First-principles data

Compound  Symmetry  System  Functional  Remark  Volume [Å³ per atom]  observed
HfK2Cl4Br2  I4/m, No. 87  -  r²SCAN+D3(BJ)-ATM  -  29  -
GaMnV  I4mm, No. 107  +0.75% [001] uniaxial strain  DFT-LDA  -  12  -
Ca4AsBiO  I4mm, No. 107  -  AM05  -  25  -
SnLa3O  Pm-3m, No. 221  ε_biax = -1.6% in the (001) plane  r2SCAN meta-GGA  -  25  -
B7P4Sb3  R3m, No. 160  -  PET-OMAD-S (machine-learned potential)  -  14  -
Zn2CsBO3Cl2  R32, No. 155  ε_biax = -1.5% in the (0001) plane  HSE06 hybrid DFT  -  23  -
RbCsSe  F-43m, No. 216  -  DFT (PBEsol)  -  45  -
AlAgSe2  P-4m2, No. 115  ε_biax = +1.5% in the (001) plane  PET-OMAD-S (machine-learned potential)  -  24  unstrained AlAgSe2 (I-42d): volume = 23.83 Å³/atom (diffraction)
Ga2Cu3  C2/m, No. 12  -  DFT (PBEsol)  -  13  -
Ga3PO7  R3m, No. 160  -  PET-OMat-S (machine-learned potential)  -  12  volume = 11.06 Å³/atom (293 K, diffraction)
AgAlSeTe  Cc  -  mBEEF  -  28  -
MnCuF6  R-3  -  r2SCAN meta-GGA  not the ground state  11  -
InCd2KTe4  I-42m, No. 121  -  r²SCANh  -  39  -
Si2CN4  Aea2, No. 41  ε_biax = -0.5% in the (001) plane  r2SCAN meta-GGA  -  13  -
Ga2AgLiSe3Te  P1, No. 1  -  DFT (PBEsol)  -  25  -
GeAlGaO4  Cc, No. 9  -  DFT (PBEsol)  -  14  -